{"compound": "GaN5Sc4", "space_group": "#166", "method": "SevenNet-l3i5+D3(BJ) (machine-learned potential)", "average volume per atom [Å^3/atom]": 10.9}
{"compound": "L12 Au3Pt", "space_group": "#221", "method": "DFT-PBEsol", "average volume per atom [Å^3/atom]": 16.5}
{"compound": "GeNiPtSi", "space_group": "#4", "method": "DFT-PBE", "average volume per atom [Å^3/atom]": 14.4}
{"compound": "Ga4SSeTe2", "space_group": "#8", "method": "rVV10", "average volume per atom [Å^3/atom]": 27.9}
{"compound": "C6GePbSi6Sn2", "space_group": "#6", "method": "DFT-r2SCAN", "average volume per atom [Å^3/atom]": 15.7}
{"compound": "Ga4S2SeTe", "space_group": "#8", "method": "rev-vdW-DF2", "average volume per atom [Å^3/atom]": 24.7}
{"compound": "CdHg10Te12Zn", "space_group": "#1", "method": "DFT-PBEsol", "average volume per atom [Å^3/atom]": 29.6}
{"compound": "GeNiPdSi", "space_group": "#31", "method": "PET-OMat-S (machine-learned potential)", "average volume per atom [Å^3/atom]": 14.4}
{"compound": "calcium magnesium silicide (CaMgSi)", "space_group": "#216", "method": "DFT-PBE", "average volume per atom [Å^3/atom]": 25.6, "measured": "CaMgSi (Pnma): volume = 22.68 Å³/atom (100 K, diffraction)"}
{"compound": "Ga3AsP2", "space_group": "P4mm", "method": "PET-OMAD-S (machine-learned potential)", "average volume per atom [Å^3/atom]": 17.7}
{"compound": "Si4VW", "space_group": "#65", "method": "DFT-PBEsol", "average volume per atom [Å^3/atom]": 13.1}
{"compound": "EuSi4Sr", "space_group": "#119", "method": "DFT-PBEsol", "average volume per atom [Å^3/atom]": 20.8}